DFT results

formula & symmetry & theory & result & observed \\
\hline
TiRh2MnTe2 & I-42d & r2SCAN & density 8.04 g/cm³; energy above competing phases -12 meV/atom; cohesive energy 4.57 eV/atom & - \\
Na2TlTaTe4 & I-42m & HSEsol & net magnetic moment 0.00 μB per atom & - \\
demicheleite-(Cl) (BiSCl) & - & r2SCAN & electronic permittivity by r2SCAN 6.71 & - \\
Ir4Fe2Mn & I4/mmm & r2SCAN & density 16.41 g/cm³; energy above competing phases 68 meV/atom; cohesive energy 6.05 eV/atom; states at Fermi level 0.71 per eV per atom & - \\
Al2Mn2La & I4/mmm & r2SCAN & volume 21.1 Å³ per atom & - \\
YAsOSe2 & C2/c & GW (G0W0@r²SCAN) & computed band gap 1.53 eV & - \\
InPt2Lu & Imm2 & r2SCAN & net magnetic moment 0.00 μB per atom & - \\
Al3Lu5O12 & Ia-3d & HSE06 & formation energy -3.46 eV per atom & - \\
SiO2 & P6_1 & r2SCAN & computed band gap 6.48 eV & SiO2 (quartz, P3121): band gap = 9.0 eV (approximate) \\
full-Heusler SnCaLi2 & - & r2SCAN & density 3.46 g/cm³; energy above competing phases -43 meV/atom; cohesive energy 2.70 eV/atom; states at Fermi level 0.02 per eV per atom & - \\
Sn4Pt & Ccce & r2SCAN & volume 23.9 Å³ per atom & volume = 23.39 Å³/atom (diffraction) \\
AlAgS2 & P3m1 & HSE06 & formation energy -0.83 eV per atom & - \\